Calculated properties

## MAX-phase Ti<sub>2</sub>GeC
r2SCANh results
Θ<sub>D</sub>: 634 K
lab value: Debye temperature = 625 K (211 MAX phase, calorimetric)

## YNiGe3 (Cmmm)
HSE06 results
Θ<sub>D</sub>: 410 K
lab value: Debye temperature = 236 K (from the heat capacity, on a single crystal)

## CsCl-type GdRh
HSE06+D3 results
Θ<sub>D</sub>: 227 K
lab value: Debye temperature = 198 K (CsCl type, polycrystal, calorimetric, heat pulse calorimetry)

## YAuGe (P63mc)
HSEsol results
Θ<sub>D</sub>: 302 K
lab value: Debye temperature = 289 K (calorimetric, T^3 term of the low-temperature specific heat)